{"formula": "Hf3ZrO8", "sg": "Amm2", "case": "-0.8% uniaxial strain along [010]", "xc": "DFT-PBEsol", "volume per atom [Å³/atom]": 10.8}
{"formula": "B1 lead monoselenide", "xc": "DFT (LDA)", "volume per atom [Å³/atom]": 27.7, "experiment": "volume 28.45 Å³/atom (120 K, diffraction)"}
{"formula": "Hg5STe4", "sg": "R3m", "xc": "Stillinger-Weber (force field)", "volume per atom [Å³/atom]": 31.7}
{"formula": "Nb6CoCu", "sg": "Pm-3", "case": "[001] axis strained uniaxially by -1.6%", "xc": "SevenNet-l3i5 (machine-learned potential)", "volume per atom [Å³/atom]": 16.7}
{"formula": "Ga6S7", "sg": "P21/m", "xc": "DFT-r2SCAN", "volume per atom [Å³/atom]": 19.2}
{"formula": "SnSi4Ge5", "sg": "Imm2", "case": "+2% biaxial strain in the (001) plane", "xc": "DFT-PBEsol", "volume per atom [Å³/atom]": 23.0}
{"formula": "tantalum(III) nitride (TaN)", "sg": "P63/mmc", "xc": "DFT-PBEsol", "volume per atom [Å³/atom]": 10.6, "experiment": "volume 9.89 Å³/atom (diffraction)"}
{"formula": "TaW3Se8", "sg": "Imm2", "xc": "GFN1-xTB (tight binding)", "volume per atom [Å³/atom]": 18.5}
{"formula": "Li2TaAsO6", "sg": "R3", "case": "-1.2% biaxial strain in the (0001) plane", "xc": "DFT-PBE", "volume per atom [Å³/atom]": 9.7}
{"formula": "NbNO", "sg": "I41md", "xc": "PET-OMAD-S (machine-learned potential)", "volume per atom [Å³/atom]": 13.0, "experiment": "NbNO (P21/c): volume 10.65 Å³/atom (diffraction)"}
{"formula": "WFe2B3", "sg": "C2/m", "xc": "DFT-PBE", "volume per atom [Å³/atom]": 9.0}
{"formula": "vanadium disilicide (VSi2)", "sg": "I4/mmm", "xc": "PET-MAD-S 1.6 (machine-learned potential)", "volume per atom [Å³/atom]": 12.4, "experiment": "VSi2 (P6422): volume 12.82 Å³/atom (diffraction)"}
{"formula": "Co2Pd3Si10", "sg": "I4/mmm", "xc": "SevenNet-l3i5 (machine-learned potential)", "remark": "doubtful: it relaxed to a cell whose proportions differ from the given one's by over 8%", "volume per atom [Å³/atom]": 14.8}
{"formula": "copper(I) gallium oxide (CuGaO2)", "sg": "P3m1", "xc": "MACE-MPA-0 (machine-learned potential)", "volume per atom [Å³/atom]": 12.7, "experiment": "CuGaO2 (R-3m): volume 11.32 Å³/atom (diffraction)"}
{"formula": "Li3Ag", "sg": "Fm-3m", "xc": "PBE+D3(BJ)", "volume per atom [Å³/atom]": 15.4}
{"formula": "thallium bismuth disulfide (TlBiS2)", "sg": "R-3m", "xc": "WC", "volume per atom [Å³/atom]": 26.1, "experiment": "volume 26.59 Å³/atom (295 K, diffraction)"}
{"formula": "Ti3NbN4", "sg": "P4/mmm", "xc": "GFN1-xTB (tight binding)", "volume per atom [Å³/atom]": 8.6}
{"formula": "LaPb3", "sg": "Pm-3m", "xc": "DFT-PBEsol", "volume per atom [Å³/atom]": 29.0, "experiment": "volume 29.52 Å³/atom (diffraction)"}
{"formula": "ordered Cs0.5Rb0.5", "sg": "P4/mmm", "case": "biaxially strained by +2% in the (100) plane", "xc": "DFT (LDA)", "volume per atom [Å³/atom]": 92.0}
{"formula": "GeHf2N4", "sg": "P21/m", "xc": "PET-MAD-S 1.6 (machine-learned potential)", "volume per atom [Å³/atom]": 14.7}
{"formula": "vacancy-ordered double perovskite rubidium hexachlorostannate(IV)", "xc": "PET-MAD-S 1.6 (machine-learned potential)", "volume per atom [Å³/atom]": 29.1, "experiment": "volume 28.94 Å³/atom (diffraction)"}
{"formula": "Nb3AsP2", "sg": "Cm", "case": "Cm ordering, 25% unlike pairs", "xc": "DFT-PBEsol", "volume per atom [Å³/atom]": 16.1}
{"formula": "In2GaAlO6", "sg": "R3", "case": "at 2 GPa", "xc": "PBE+D3", "volume per atom [Å³/atom]": 11.1}
{"formula": "HfV", "sg": "P-6m2", "case": "at a pressure of 20 GPa", "xc": "DFT-PBEsol", "volume per atom [Å³/atom]": 15.6}